{"compound": "Cs2NbI2Br4", "space_group": "I4/mmm, no. 139", "method": "r2SCAN+rVV10", "m(Nb) [μB]": 0.69}
{"compound": "RbTl2TiBr6", "space_group": "P-1, no. 2", "method": "r2SCAN+U+rVV10", "m(Ti) [μB]": 0.88}
{"compound": "CuZnRuO4", "space_group": "Imma, no. 74", "method": "DFT-r2SCAN", "m(Cu) [μB]": -0.57, "m(Ru) [μB]": 1.10}
{"compound": "RuZn3", "space_group": "I4/mmm, no. 139", "method": "DFT-r2SCAN", "m(Ru) [μB]": 0.50}
{"compound": "Cs2CrBr2Cl2", "space_group": "Cmce, no. 64", "method": "r2SCAN+U+rVV10", "m(Cr) [μB]": 3.48}
{"compound": "Sr2YTcO6", "space_group": "P21/c, no. 14", "method": "DFT-r2SCAN", "m(Tc) [μB]": 1.11}
{"compound": "Co3CrN4", "space_group": "I-42m, no. 121", "method": "DFT-r2SCAN", "m(Cr) [μB]": -0.61}
{"compound": "Ni5IrGe2", "space_group": "Pbam, no. 55", "method": "DFT-r2SCAN", "m(Ir) [μB]": 0.10}
{"compound": "Sr3Ca2Bi3", "space_group": "P63/mcm, no. 193", "method": "r2SCAN+rVV10", "m(Sr) [μB]": 0.06}
{"compound": "Ba6AuGa2N", "space_group": "P21/c, no. 14", "method": "DFT-r2SCAN", "m(Ga) [μB]": 0.43}
{"compound": "MnCu4In", "space_group": "F-43m, no. 216", "measured": "MnCu4In (P63mc): ordered moment = 4.5 μB (for Mn, at 22 K, by neutron diffraction)", "method": "DFT-r2SCAN", "m(Mn) [μB]": 4.21, "m(In) [μB]": -0.06}
{"compound": "Rb3As2", "space_group": "C2/c, no. 15", "method": "r2SCAN+rVV10", "m(As) [μB]": 0.16}